formula	space group	system	theory	remark	result	measured
LaCd2ZnP3	Cmcm	temperature: 300	Boltzmann equation in PBEsol	-	mean κL at 300 K (BTE, PBEsol) 4.66 W/m·K; lowest directional κL at 300 K from the PBEsol phonon Boltzmann transport equation 1.50 W/m·K; ratio of highest to lowest directional lattice thermal conductivity at 300 K from the Boltzmann transport equation with PBEsol 4.33; mean relative phonon linewidth at 300 K (BTE, PBEsol) 2.42 %; coherence fraction κC/κL at 300 K (PBEsol, BTE) 2.77 %	-
NiO (nickel monoxide)	Fm-3m	temperature: 300, grain: 20	Boltzmann equation in PBEsol	without scattering by spins	mean κL at 300 K (BTE, PBEsol) 17.43 W/m·K; lowest directional κL at 300 K from the PBEsol phonon Boltzmann transport equation 17.43 W/m·K; ratio of highest to lowest directional lattice thermal conductivity at 300 K from the Boltzmann transport equation with PBEsol 1.00; mean phonon thermal conductivity κph at 300 K and 20 nm grain size from the Boltzmann transport equation with PBEsol force constants 9.58 W/m·K	thermal conductivity 45 W/(m K) (298 K)
Au3TaTe4	P-43m	temperature: 300	Boltzmann equation in PBEsol	-	mean κL at 300 K (BTE, PBEsol) 2.23 W/m·K; lowest directional κL at 300 K from the PBEsol phonon Boltzmann transport equation 2.23 W/m·K; ratio of highest to lowest directional lattice thermal conductivity at 300 K from the Boltzmann transport equation with PBEsol 1.00; mean relative phonon linewidth at 300 K (BTE, PBEsol) 2.38 %; coherence fraction κC/κL at 300 K (PBEsol, BTE) 2.24 %	-
ZnGa2GeP4	I-42m	temperature: 300	Boltzmann equation in PBEsol	-	mean κL at 300 K (BTE, PBEsol) 56.57 W/m·K; lowest directional κL at 300 K from the PBEsol phonon Boltzmann transport equation 55.41 W/m·K; ratio of highest to lowest directional lattice thermal conductivity at 300 K from the Boltzmann transport equation with PBEsol 1.03; mean relative phonon linewidth at 300 K (BTE, PBEsol) 0.49 %; coherence fraction κC/κL at 300 K (PBEsol, BTE) 0.40 %	-
LiMoO2	P-1	temperature: 300	Boltzmann equation in PBEsol	-	mean κL at 300 K (BTE, PBEsol) 5.27 W/m·K; lowest directional κL at 300 K from the PBEsol phonon Boltzmann transport equation 2.94 W/m·K; ratio of highest to lowest directional lattice thermal conductivity at 300 K from the Boltzmann transport equation with PBEsol 2.38; mean relative phonon linewidth at 300 K (BTE, PBEsol) 4.22 %; coherence fraction κC/κL at 300 K (PBEsol, BTE) 10.67 %	-
Cs2PbGe	I-42d	temperature: 300	Boltzmann equation in PBEsol	-	mean κL at 300 K (BTE, PBEsol) 0.20 W/m·K; lowest directional κL at 300 K from the PBEsol phonon Boltzmann transport equation 0.19 W/m·K; ratio of highest to lowest directional lattice thermal conductivity at 300 K from the Boltzmann transport equation with PBEsol 1.08; mean relative phonon linewidth at 300 K (BTE, PBEsol) 6.71 %; coherence fraction κC/κL at 300 K (PBEsol, BTE) 51.91 %	-
alpha-chromic oxide	-	temperature: 300, grain: 20	Boltzmann equation in PBEsol	without scattering by spins	mean κL at 300 K (BTE, PBEsol) 33.84 W/m·K; lowest directional κL at 300 K from the PBEsol phonon Boltzmann transport equation 27.84 W/m·K; ratio of highest to lowest directional lattice thermal conductivity at 300 K from the Boltzmann transport equation with PBEsol 1.65; mean phonon thermal conductivity κph at 300 K and 20 nm grain size from the Boltzmann transport equation with PBEsol force constants 10.34 W/m·K	thermal conductivity 7.5 W/(m K) (ceramic)
HgZnTe2	I-42d	temperature: 300	Boltzmann equation in PBEsol	-	mean κL at 300 K (BTE, PBEsol) 1.62 W/m·K; lowest directional κL at 300 K from the PBEsol phonon Boltzmann transport equation 1.58 W/m·K; ratio of highest to lowest directional lattice thermal conductivity at 300 K from the Boltzmann transport equation with PBEsol 1.08; mean relative phonon linewidth at 300 K (BTE, PBEsol) 3.10 %; coherence fraction κC/κL at 300 K (PBEsol, BTE) 5.00 %	-
CaPbSnTe3	Imm2	temperature: 300	Boltzmann equation in PBEsol	-	mean κL at 300 K (BTE, PBEsol) 1.82 W/m·K; lowest directional κL at 300 K from the PBEsol phonon Boltzmann transport equation 1.20 W/m·K; ratio of highest to lowest directional lattice thermal conductivity at 300 K from the Boltzmann transport equation with PBEsol 2.46; mean relative phonon linewidth at 300 K (BTE, PBEsol) 3.34 %; coherence fraction κC/κL at 300 K (PBEsol, BTE) 9.06 %	-
β-gallium(III) nitride	-	temperature: 300	Boltzmann equation in PBEsol	-	mean κL at 300 K (BTE, PBEsol) 215.61 W/m·K; lowest directional κL at 300 K from the PBEsol phonon Boltzmann transport equation 215.61 W/m·K; ratio of highest to lowest directional lattice thermal conductivity at 300 K from the Boltzmann transport equation with PBEsol 1.00; mean relative phonon linewidth at 300 K (BTE, PBEsol) 0.20 %; coherence fraction κC/κL at 300 K (PBEsol, BTE) 1.00 %	GaN (P63mc): thermal conductivity 210 W/(m K) (300 K)
LuAgMgTe3	R3m	temperature: 300	Boltzmann equation in PBEsol	-	mean κL at 300 K (BTE, PBEsol) 1.07 W/m·K; lowest directional κL at 300 K from the PBEsol phonon Boltzmann transport equation 0.85 W/m·K; ratio of highest to lowest directional lattice thermal conductivity at 300 K from the Boltzmann transport equation with PBEsol 1.37; mean relative phonon linewidth at 300 K (BTE, PBEsol) 6.83 %; coherence fraction κC/κL at 300 K (PBEsol, BTE) 9.89 %	-
2H-GeSi	-	temperature: 300	Boltzmann equation in PBEsol	-	mean κL at 300 K (BTE, PBEsol) 90.79 W/m·K; lowest directional κL at 300 K from the PBEsol phonon Boltzmann transport equation 81.95 W/m·K; ratio of highest to lowest directional lattice thermal conductivity at 300 K from the Boltzmann transport equation with PBEsol 1.16; mean relative phonon linewidth at 300 K (BTE, PBEsol) 0.19 %; coherence fraction κC/κL at 300 K (PBEsol, BTE) 0.04 %	-
MgCo2O4 (magnesium cobaltite)	Fd-3m	temperature: 300	Boltzmann equation in PBEsol	-	mean κL at 300 K (BTE, PBEsol) 50.76 W/m·K; lowest directional κL at 300 K from the PBEsol phonon Boltzmann transport equation 50.76 W/m·K; ratio of highest to lowest directional lattice thermal conductivity at 300 K from the Boltzmann transport equation with PBEsol 1.00; mean relative phonon linewidth at 300 K (BTE, PBEsol) 0.48 %; coherence fraction κC/κL at 300 K (PBEsol, BTE) 2.10 %	-